Calculated properties

Formula, Symmetry, Case, Functional, Remark, Cell volume per atom [A^3/atom], measured
In2AlN2As, Pm, -0.8% biaxial strain in the (010) plane, PBEsol, -, 17, -
K2MoCl3Br3, "R3m, no. 160", -, PET-OMat-S (machine-learned potential), -, 31, -
Ti3VC2N2, "R-3m, no. 166", -, GFN1-xTB (tight binding), -, 9, -
Sn4Ge9Si3, Cm, -2% biaxial strain in the (100) plane, GFN1-xTB (tight binding), -, 25, -
CrMoN2, P-3m1, -3% biaxial strain in the (10-10) plane, SevenNet-l3i5 (machine-learned potential), -, 9, -
α2-Ti3Ga, -, -1.5% uniaxial strain along [11-20], rev-vdW-DF2, -, 16, unstrained Ti3Ga (P63/mmc): volume = 16.54 Å³/atom (diffraction)
ordered Ta0.5Nb0.5WMo, "Amm2, no. 38", +2% uniaxial strain along [010], PET-OMAD-S (machine-learned potential), -, 16, -
CoGe2, "Cmce, no. 64", +1% uniaxial strain along [010], PET-MAD-S 1.6 (machine-learned potential), -, 14, -
MnRh3B2C2, "P-6m2, no. 187", +2.4% uniaxial strain along [0001], LDA, -, 9, -
TiVO3, "R3c, no. 161", -, PET-OMat-S+D3(BJ) (machine-learned potential), -, 11, -
GeBiSbS4, "I-4m2, no. 119", at 2 GPa, PBEsol, -, 22, -
Cs4P3Cl3, "Cm, no. 8", -, LDA, -, 35, -
AuCuBrI, "P3m1, no. 156", -, PET-MAD-S 1.6+D3(BJ) (machine-learned potential), -, 26, -
W2O3Se3, Cmm2, at 4 GPa, r²SCAN, -, 22, -
ordered InP0.25As0.25Sb0.5, "P3m1, no. 156", -0.75% biaxial strain in the (0001) plane, r²SCAN, -, 31, -
grattarolaite (Fe3PO7), -, -, LDA, not the ground state, 11, volume = 11.54 Å³/atom (diffraction)
GeCd2Zn5O8, "P3m1, no. 156", -, PBEsol, -, 13, -
ordered W0.5Mo0.5N, "P-3m1, no. 164", +1% biaxial strain in the (11-20) plane, PET-OMAD-S (machine-learned potential), -, 10, -
Be2TaScSi2, "P-3m1, no. 164", at 4 GPa, PBEsol, -, 13, -
Ge3C, R3m, -, LDA, -, 17, -
NbCu, R-3m, -, PBE, -, 16, -
Au5Ag2, "R-3m, no. 166", -0.75% biaxial strain in the (0001) plane, PBE, -, 18, -
SrCuSb, "P63/mmc, no. 194", +2% biaxial strain in the (0001) plane, r²SCAN, -, 27, -
ordered In0.75Ga0.25P0.5As0.5, "Cm, no. 8", -2% biaxial strain in the (001) plane, PBE, -, 26, -